## ScHBr₂ (P6₃/mmc), in the unit cell of LuHBr₂
rVV10 results
lowest optical phonon frequency at Γ (imaginary shown as negative): 15.63 cm-1

## ZrVBi (I4/mmm), in the unit cell of ZrVSb
MGGAC results
near-Fermi-level density of states (DOS, window half-width ≈ 0.2 eV): 0.550 states/eV per atom

## Au₂In₂Sb (P3̄m1), -1.5% strain applied along the [112̄0] axis
PBEsol results
remark: doubtful: a reported test of magnetic order or of stability may not show what is said of it
strain energy: -0.506 meV/atom

## Lu₂O₃ (C2/m)
HSE06+BSE results
real part of the complex refractive index at 589 nm with excitonic effects: 2.109
expt.: Lu2O3 (Ia-3): refractive index 1.9349 (single crystal, at 589.3 nm, small-prism refractometry)

## Ra2SrWO6 (C2/m)
r2SCAN results
calculated VBM–CBM gap: 3.30 eV

## LaPtI (P3̄m1), biaxially strained by +2.25% in the (0001) plane
HSE06+D3 results
calculated VBM–CBM gap: 1.20 eV

## W5AlN6 (P3m1)
PBEsol results
density: 12.53 g/cc
nearest-neighbor distance averaged over all atoms: 1.943 Å
a: 2.925 Å
lattice constant c: 18.43 Å
average of the 4 shortest interatomic distances from the Al site: 1.835 Å

## W3Pt (P2/m)
BEEF-vdW results
near-Fermi-level density of states (DOS, window half-width ≈ 0.4 eV): 0.773 states/eV per atom